DFT results

GeY2Zn3 (Pmc2_1); DFT-r2SCAN; volume: 19.8 Å³/atom
BaSm2Te4 (Pnma); r2SCAN+rVV10; volume: 36.5 Å³/atom; vs lab value: volume 36.07 Å³/atom (diffraction)
alpha-MoSi2 (I4/mmm); DFT-r2SCAN; volume: 13.4 Å³/atom; vs lab value: volume 13.42 Å³/atom (diffraction)
Fe3In2Mn (Cmmm); DFT-r2SCAN; volume: 15.4 Å³/atom
AuGaSr (Pnma); r2SCAN+rVV10; volume: 23.1 Å³/atom
Ca2Cu2Rh (Immm); DFT-r2SCAN; volume: 19.5 Å³/atom
Ca7GeO38Ta12 (R3); r2SCANh; volume: 13.8 Å³/atom
N4TaZr3 (P-6m2); DFT-r2SCAN; volume: 11.7 Å³/atom
Y2MgGe2 (P4/mbm); DFT-PBEsol; volume: 21.8 Å³/atom
AlCu4HLa (Pm), non-spin-polarized; DFT-r2SCAN; volume: 14.1 Å³/atom
Mn3MoSe6 (R-3); DFT-r2SCAN; volume: 20.8 Å³/atom
In3MgSc5 (P6_3/mcm); DFT-r2SCAN; volume: 22.7 Å³/atom
Ag2C3Se3 (P-1); DFT-r2SCAN; volume: 19.3 Å³/atom
HgMgP4Si2 (I-4); DFT-HSE06; volume: 20.9 Å³/atom
C2InTi3 MAX phase; DFT-r2SCAN; volume: 13.4 Å³/atom
chalcopyrite copper gallium diselenide (I-42d); r2SCAN+rVV10; volume: 21.5 Å³/atom; vs lab value: volume 21.76 Å³/atom (293 K, diffraction)